Calculations on IGZO (space group R3m) (ε_biax = +1% in the (0001) plane) with HSE06 yield a calculated lowest direct band-gap energy E_dir of 2.947 eV. As measured, unstrained InGaZnO4 (R-3m) has a band gap of 3.27 eV (powder, optical gap).

Calculations on MgSrS2O8 (space group R-3) with r2SCAN+D4 yield a cell volume per atom of 11.6 Å³ per atom.

With PET-OMat-S (machine-learned potential), we obtain for AgNi2Au2Sn (space group Imm2) (remark: doubtful: the cell and its end members may not have kept one structure) a mixing energy relative to AgNi4Sn and AgAu4Sn in the F-43m structure of 33.28 meV atom⁻¹.

Calculations on L12 CoNi3 (space group Pm-3m) with HISS (remark: without LO-TO splitting) yield a top zone-centre optical mode of 316 cm⁻¹.

With MACE-MPA-0 (machine-learned potential), we obtain for Na2TaBiO6 (space group R3) an elastic stiffness constant C44 of 38.25 GPa, a Poisson's ratio from the Hill-averaged bulk and shear moduli of 0.297, a longitudinal wave velocity of the polycrystalline aggregate of 5.226 km/s, an isotropic aggregate VS of 2.809 km/s and a Debye temperature from elastic constants of 396.7 K.

With PBEsol, we obtain for Ni2IrCo5Si4 (space group I-42m) an enthalpy of formation of -0.33 eV atom⁻¹.

Calculations on Al2Sc2GaN5 (space group C2) with r²SCAN yield an enthalpy of formation of -1.45 eV atom⁻¹.

Calculations on Sc2YAlN4 (space group P3m1) with WC yield a calculated band-gap energy of 1.81 eV.

With PBEsol, we obtain for OsV2 (space group P-3m1) (remark: without LO-TO splitting) a top zone-centre optical mode of 304 cm⁻¹.

Calculations on Al5P2Sb3 (space group I-4m2) with PET-OMat-S+D3(BJ) (machine-learned potential) yield a Voigt–Reuss–Hill shear modulus of 33.02 GPa, a Young's modulus (Voigt–Reuss–Hill average) of 84.68 GPa, an elastic stiffness constant C11 of 116.3 GPa, an elastic stiffness constant C12 of 29.23 GPa, an elastic stiffness constant C13 of 49.96 GPa and an elastic stiffness constant C33 of 92.74 GPa.

With HSE12, we obtain for magnesium nitride (space group P63/mmc) (ε_biax = -0.75% in the (0001) plane) a lowest zone-centre optic mode frequency (negative when imaginary) of 143.7 cm⁻¹.

Calculations on Rh2CaGeP (space group I4mm) with PBEsol yield a bulk elastic modulus of 129 GPa.

Calculations on Ga2CuAgO4 (space group P-6m2) with MACE-MPA-0 (machine-learned potential) (remark: without LO-TO splitting) yield a top zone-centre optical mode of 660 cm⁻¹.

With rev-vdW-DF2, we obtain for PtNbTa2 (space group Fm-3m) a cell volume per atom of 17.0 Å³ per atom.

Calculations on wolframite indium tantalate with TASK yield a calculated lowest direct band-gap energy E_dir of 5.122 eV.

With PBEsol, we obtain for AlZn3Zr2 (space group Pmm2) (remark: without LO-TO splitting) a top zone-centre optical mode of 352 cm⁻¹.